{"formula": "hexagonal CrNb3S6", "sg": "#182", "case": "(0001) surface plane", "xc": "r2SCAN", "remark": "on (0001), N next to Cr, H to S", "ΔE‡_diss(NH3*, r²SCAN) [eV]": 1.37, "EFS(NH3 dissociation, adjacent fragments, r²SCAN) [eV]": -0.29, "ETS(NH3 dissociation, r²SCAN) [eV]": -0.113}
{"formula": "rhombohedral Ge64Pd", "sg": "#166", "xc": "revTPSS", "calculated VBM–CBM gap [eV]": 0.00}
{"formula": "K3In2Te4", "sg": "Pnnm", "case": "(010) surface", "xc": "r2SCAN", "γ_surf [J/m^2]": 0.20}
{"formula": "orthorhombic Te3Y5", "sg": "#62", "xc": "r2SCAN", "bulk modulus B0 [GPa]": 62}
{"formula": "orthorhombic CdN2Si", "sg": "#33", "xc": "r2SCAN, over all directions", "average electron effective mass [m_0]": 0.34}
{"formula": "orthorhombic AlGd3O6", "sg": "#36", "case": "(110) surface plane", "xc": "r2SCAN", "γ_surf [J/m^2]": 1.07}
{"formula": "triclinic Na2Ni3O5", "sg": "#2", "xc": "r2SCAN+U", "magnetization M [Bohr magnetons per atom]": 0.00}
{"formula": "monoclinic BiMgSe4Y", "sg": "#10", "case": "start: r²SCAN", "xc": "G0W0 from r2SCAN", "lowest direct r2SCAN+G0W0 bandgap [eV]": 2.52, "G₀W₀/r²SCAN gap difference Eg(direct) − Eg(fundamental) [eV]": 0.48}
{"formula": "perovskite O3SrV", "xc": "r2SCAN", "maximum local magnetic moment [Bohr magnetons]": 0.82, "magnetization [T]": 0.21, "magnitude of the spin polarization at the Fermi level [%]": 99, "energy gain of the FM state over the most stable alternative spin configuration [meV per magnetic atom]": 4}
{"formula": "trigonal Hf2N4Zr3", "sg": "#164", "case": "(10-13) surface plane", "xc": "RPBE", "remark": "on (10−13), next to Zr", "RPBE energy barrier for CO dissociation from the molecularly adsorbed state [eV]": 0.42, "dissociative chemisorption energy of CO with fragments on neighbouring sites at the RPBE level [eV]": -6.12}
{"formula": "monoclinic Hg2S8Sn3", "sg": "#12", "xc": "HSE06+D3", "magnetization M [Bohr magnetons per atom]": 0.00}
{"formula": "monoclinic Ba3In2O16P4", "sg": "#14", "xc": "HSE06", "magnetization M [Bohr magnetons per atom]": 0.00}
{"formula": "cubic SrAl2O4 (strontium monoaluminate)", "sg": "#227", "expt.": "SrAl2O4 (P21): formation enthalpy -2325 kJ/mol, or -3.442 eV/atom (298 K, Barin's thermochemical tables)", "xc": "HSE06", "formation energy per atom [eV per atom]": -2.84}
{"formula": "Sr7CdAl12O24Se2", "sg": "R3m", "xc": "HSE06", "calculated electronic band gap Eg with SOC included [eV]": 3.80, "theoretical density [g/cc]": 3.33, "E_compound − E_competing phases [meV atom⁻¹]": 17}
{"formula": "monoclinic Au5Ba8", "sg": "#12", "case": "(11-1) surface plane", "xc": "r2SCAN", "γ_surf [J/m^2]": 0.34}
{"formula": "monoclinic Cu3KS2", "sg": "#12", "expt.": "band gap 1.46 eV (powder, UV-vis absorption)", "xc": "HSE06", "calculated min. direct gap [eV]": 1.62}
{"formula": "trigonal Mg3Sb2 (trimagnesium diantimonide)", "sg": "#164", "xc": "HSE06", "magnetization M [Bohr magnetons per atom]": 0.00}
{"formula": "monoclinic ordered Li2Mg0.5Hg0.5", "sg": "#11", "case": "(10-2) surface plane", "xc": "r2SCAN", "γ_surf [J/m^2]": 0.63}
{"formula": "Ag2CdGeTe2Se2", "sg": "C2", "case": "(11-1) surface", "xc": "r2SCAN", "remark": "may be polar", "γ_surf [J/m^2]": 0.31}
{"formula": "Ca3Ga2Si3O12", "sg": "Ia-3d", "xc": "an estimate of Ce³⁺'s light (r2SCAN+U ΔSCF and a learned potential's force constants)", "Ce(III) luminescence Stokes shift (est.) [eV]": 0.26, "estimated bandwidth of each component of the Ce³⁺ emission doublet at 300 K [meV]": 215}
{"formula": "AgIn8", "sg": "I4/mmm", "xc": "r2SCAN", "formation energy per atom [eV per atom]": 0.02}
{"formula": "triclinic Ba2O3Pb", "sg": "#2", "xc": "HSE06", "calculated VBM–CBM gap [eV]": 3.64}
{"formula": "orthorhombic MgNiSi3", "sg": "#65", "case": "(131) surface plane", "xc": "r2SCAN", "r2SCAN-calculated hydrogen adsorption energy ΔE_H [eV]": -0.538, "CO adsorption energy (r2SCAN) [eV]": -1.64, "difference in adsorption energy (H minus CO) at the r2SCAN level [eV]": 1.10}
{"formula": "triclinic As10Br8Mn7O18", "sg": "#2", "case": "scheme: MBD-FI, parts: layers", "xc": "HSE06+TS (on r2SCAN+U+rVV10's structures)", "HSE06 exfoliation energy E_exf with TS dispersion correction [meV Å⁻²]": 14.4}
{"formula": "orthorhombic Ca4MgN", "sg": "#63", "xc": "optB86b-vdW", "sliding energy barrier [meV Å⁻²]": 7.97, "interlayer sliding barrier (at the harder gap if there are two) [meV Å⁻²]": 7.97}
{"formula": "Sc2HfSe4", "sg": "Cmmm", "xc": "r2SCAN", "theoretical density [g/cc]": 6.17, "E_compound − E_competing phases [meV atom⁻¹]": 21, "atomization energy per atom [eV per atom]": 5.28, "DOS at EF [per eV per atom]": 0.47}
{"formula": "Sr3Al2O6", "sg": "R-3c", "xc": "r2SCAN+rVV10", "theoretical density [g/cc]": 4.10, "E_compound − E_competing phases [meV atom⁻¹]": 22, "atomization energy per atom [eV per atom]": 6.00}
{"formula": "triclinic Mn16O48Si15Sn", "sg": "#1", "xc": "r2SCAN+U", "theoretical density [g/cc]": 3.91, "E_compound − E_competing phases [meV atom⁻¹]": 20}
{"formula": "tetragonal Si2Ta3", "sg": "#127", "xc": "r2SCAN", "average volume per atom [Å³ per atom]": 15.6}
{"formula": "rhombohedral Ag3Te3Y", "sg": "#148", "case": "start: r²SCAN", "xc": "GW (G0W0 from r2SCAN)", "calculated VBM–CBM gap [eV]": 1.93}
{"formula": "hexagonal InMgSm", "sg": "#189", "xc": "r2SCAN", "remark": "4f moments left out", "magnetization M [Bohr magnetons per atom]": 0.00}
{"formula": "tetragonal Ga2Gd3", "sg": "#127", "xc": "r2SCAN", "formation energy per atom [eV per atom]": -0.56}